Simulation summary

According to r2SCAN meta-GGA, TlScSe2 in R-3m, No. 166 has an average volume per atom of 26.1 Å³/atom.
At the r2SCAN meta-GGA level, cubic Laves phase YFe2 shows an average volume per atom of 16.6 Å³/atom.
According to r2SCAN meta-GGA, TaReMnB2 in P4/mbm, No. 127 has an average volume per atom of 10.8 Å³/atom.
According to r2SCAN meta-GGA, Sc4Pd3AuHg4 in P4mm, No. 99 has an average volume per atom of 18.7 Å³/atom.
At the r2SCAN+rVV10 level, Ag3AuSb4Te4 in Pc shows an average volume per atom of 27.9 Å³/atom.
According to SCAN, Sr2Hg3CdO6 in P6_3/mcm, No. 193 has an average volume per atom of 18.7 Å³/atom.
At the r2SCAN+rVV10 level, Bi4As2Se3 in P-3m1, No. 164 shows an average volume per atom of 28.0 Å³/atom.
According to DFT (PBEsol), InGeTe2 in P4/mmm, No. 123 has an average volume per atom of 27.5 Å³/atom.
According to r2SCAN+rVV10, Tl2Hg2ZnS4 in Pbcn, No. 60 has an average volume per atom of 25.0 Å³/atom.
According to r2SCAN meta-GGA, B9C7N8 in R3m, No. 160 has an average volume per atom of 9.4 Å³/atom.
At the r2SCAN+rVV10 level, InSe3 in P1, No. 1 shows an average volume per atom of 29.0 Å³/atom.
According to r2SCAN meta-GGA, BeP2 in I41/amd has an average volume per atom of 15.7 Å³/atom.
At the r2SCAN meta-GGA level, Ca3Mg6Si5 in P4mm, No. 99 shows an average volume per atom of 22.2 Å³/atom.
At the r2SCAN+D4 level, NbGeSiP4 in R3m, No. 160 shows an average volume per atom of 19.7 Å³/atom.
At the r2SCAN meta-GGA level, Pt3Al in P4/mbm, No. 127 shows an average volume per atom of 14.7 Å³/atom.
At the optB86b-vdW level, Mo2SiSe2S4 in Pc, No. 7 shows an average volume per atom of 23.6 Å³/atom.
At the r2SCAN meta-GGA level, Ti4N5 in I4/m, No. 87 shows an average volume per atom of 10.2 Å³/atom.
At the HSE06 hybrid DFT level, MgSnN2 in P-4m2, No. 115 shows an average volume per atom of 13.8 Å³/atom.
At the r2SCANh level, CsLu2TaO6 in C2/m, No. 12 shows an average volume per atom of 20.0 Å³/atom.
According to r2SCAN meta-GGA, SrSi2 in P6/mmm, No. 191 has an average volume per atom of 22.8 Å³/atom. In the lab, SrSi2 (P4332) shows a volume of 23.26 Å³/atom (diffraction).
According to r2SCAN meta-GGA, Cs5Co9ZnAs10 in I-4, No. 82 has an average volume per atom of 22.6 Å³/atom.
According to r2SCAN meta-GGA, α-SnS in Pnma, No. 62 has an average volume per atom of 25.5 Å³/atom. Experiment gives SnS (Pnma) a volume of 24.19 Å³/atom (diffraction).
According to r2SCAN meta-GGA, Mg3Ta6O11 in P-3m1, No. 164 has an average volume per atom of 11.8 Å³/atom.
At the r2SCAN+rVV10 level, Zr2S3 in R-3 shows an average volume per atom of 20.8 Å³/atom.